Computed values

Within HSE06, the (100) surface plane of ordered PbS0.5Se0.5 (No. 31) (4.3-Å-thick slab) is found to have an ionization potential (IP) of 5.23 eV.

A neutral Se monovacancy (V_Se) in a sheet of Hf3SnSe2S6 (36-atom simulation cell) was studied in r2SCAN, where its ionization potential (IP) equals 6.28 eV.

A sheet of SnSSe (P3m1) (3 layers) was studied in rev-vdW-DF2 (remark: doubtful), where its ionization potential (IP) equals 6.01 eV.

The (110) surface plane of zinc-blende GaSb (13.0-Å-thick slab) was studied in SCAN, where its ionization potential (IP) equals 4.61 eV. In the lab, it shows an ionisation energy of 4.76 eV (single crystal, (110) face, photoelectric threshold).

Within PBE, a two-dimensional structure of alpha-GeSe (No. 62) (3L) is found to have an ionization potential (IP) of 4.49 eV. As measured, GeSe (orthorhombic (GeS-type, Pnma)) has an ionisation energy of 5.47 eV (photoemission).

A sheet of Ga2TeSe (P-3m1) (3 layers) was studied in PBE0@PBE (remark: doubtful), where its ionization potential (IP) equals 5.43 eV.

Within PBE, the (111) surface plane of cubic CeO2 (6.2-Å-thick slab) is found to have an ionization potential (IP) of 6.19 eV. Experiment gives CeO2 (Fm-3m) an ionisation energy of 7.55 eV (film, (111) face, photoelectron spectroscopy).

Within LDA, the (100) surface of Cd5S3Se2 (I-4m2) (4.2 Å film) is found to have an ionization potential (IP) of 6.05 eV.

Within HSE06@PBE, a (111) film of Na2S (about 11 Å thick, with K for the outermost Na) is found to have an ionization potential (IP) of 3.07 eV.

Within WC, neutral Te on the Se site (Te_Se) in a sheet of Sb2SeTe2 (35-atom simulation cell) (remark: doubtful) is found to have an ionization potential (IP) of 5.43 eV.

Within PBEsol, the (100) surface plane of Ba2CdAs2 (No. 36) (9.1-Å-thick slab) is found to have an ionization potential (IP) of 3.47 eV.

The (10-11) surface plane of A-type Lu2O3 (10.9-Å-thick slab) was studied in r2SCAN, where its ionization potential (IP) equals 1.98 eV.

The (010) surface plane of ordered Cd0.5Zn0.5Te (No. 8) (4.4-Å-thick slab) was studied in PBEsol, where its ionization potential (IP) equals 5.36 eV.

The (100) surface of ScTaO4 (Cmmm) (10.1 Å film) was studied in PBE, where its ionization potential (IP) equals 6.31 eV.

The (001) surface plane of MgGeO3 (No. 12) (22.9-Å-thick slab) was studied in PBE0, where its ionization potential (IP) equals 7.79 eV.

The (100) surface plane of ordered Ge0.5Si0.5O2 (No. 113) (8.7-Å-thick slab) was studied in revPBE, where its ionization potential (IP) equals 8.22 eV.

Within PBEsol, the (110) surface of C (Fd-3m) (5.0 Å film, hydrogen-capped) is found to have an ionization potential (IP) of 3.49 eV.

Within PBEsol+D3, a two-dimensional structure of GaSe is found to have an ionization potential (IP) of 5.77 eV.

Within r2SCAN, the (001) surface plane of AgReO4 scheelite (8.7-Å-thick slab) is found to have an ionization potential (IP) of 7.41 eV.

Within PBEsol, the (11-20) surface plane of ordered Ga0.25Al0.75P0.75As0.25 (No. 160) (3.9-Å-thick slab) is found to have an ionization potential (IP) of 5.85 eV.

Within r2SCAN, the (100) surface plane of In2AlAs2Sb (No. 44) (8.7-Å-thick slab) is found to have an ionization potential (IP) of 5.09 eV.

The (001) surface plane of NaLaO2 (No. 141) (11.4-Å-thick slab) was studied in PBE, where its ionization potential (IP) equals 3.30 eV.

A two-dimensional structure of Sb2Te3 (No. 166) (2L) was studied in LDA, where its ionization potential (IP) equals 4.94 eV.

Within LAK, the (001) surface plane of α-cristobalite GeO2 (No. 92) (5.5-Å-thick slab) is found to have an ionization potential (IP) of 8.54 eV.